Calculations on InGa4Sb5 (space group Imm2) with DFT-HSE06 yield a calculated minimum direct band gap of 0.65 eV and a calculated E_g (with SOC) of 0.43 eV.

Calculations on Ga2SiO5 (space group Pnnm, No. 58) with DFT-HSE06 yield a calculated minimum direct band gap of 5.41 eV, a D_calc of 4.40 g/cc and an energy relative to competing phases of 17 meV atom⁻¹.

Calculations on PN2H (space group P212121, No. 19) with DFT-HSE06 yield a calculated minimum direct band gap of 6.39 eV, a D_calc of 2.55 g/cc and an energy relative to competing phases of -42 meV atom⁻¹.

Calculations on Fe15O16 (space group P1, No. 1) with r2SCAN+U yield a calculated minimum direct band gap of 1.03 eV.

With r2SCAN+U, we obtain for NiMnP2O7 (space group C2) a calculated minimum direct band gap of 3.54 eV.

In the lab, RbIO3 (R3m) shows an optical gap of 4.0 eV (at an unstated temperature) and a density of 4.471 g/cm³ (305 K). Calculations on RbIO3 (space group R3m) with HSE06+D3 yield a calculated minimum direct band gap of 3.94 eV, a D_calc of 4.82 g/cc and an energy relative to competing phases of -117 meV atom⁻¹.

Experiment gives BaZn2As2 (tetragonal ThCr2Si2-type (beta), I4/mmm) a band gap of 0.23 eV (ceramic, four-probe dc conductivity). Calculations on α-BaZn2As2 with DFT-HSE06 yield a calculated minimum direct band gap of 0.72 eV and a calculated E_g (with SOC) of 0.65 eV.

With DFT-HSE06, we obtain for Mn2CrO6 (space group P-31m, No. 162) a calculated minimum direct band gap of 1.34 eV.

When GeSeS (α) is measured, the density is 4 g/cm³. With DFT-HSE06, we obtain for GeSeS (space group I212121, No. 24) a calculated minimum direct band gap of 3.06 eV, a D_calc of 3.81 g/cc and an energy relative to competing phases of 31 meV atom⁻¹.

With DFT-HSE06, we obtain for Ba2ZnO3 (space group C2/c, No. 15) a calculated minimum direct band gap of 4.44 eV, a D_calc of 6.15 g/cc and an energy relative to competing phases of -18 meV atom⁻¹.

In the lab, SnF2 (monoclinic, C2/c) shows a density of 4.87 g/cm³ (293 K). With DFT-HSE06, we obtain for SnF2 (space group P41212, No. 92) a calculated minimum direct band gap of 4.92 eV, a calculated E_g (with SOC) of 4.24 eV, a D_calc of 4.29 g/cc and an energy relative to competing phases of -16 meV atom⁻¹.

Calculations on La3YO6 (space group Ia-3, No. 206) with DFT-HSE06 yield a calculated minimum direct band gap of 4.80 eV, a calculated E_g (with SOC) of 4.54 eV, a D_calc of 5.74 g/cc and an energy relative to competing phases of 21 meV atom⁻¹.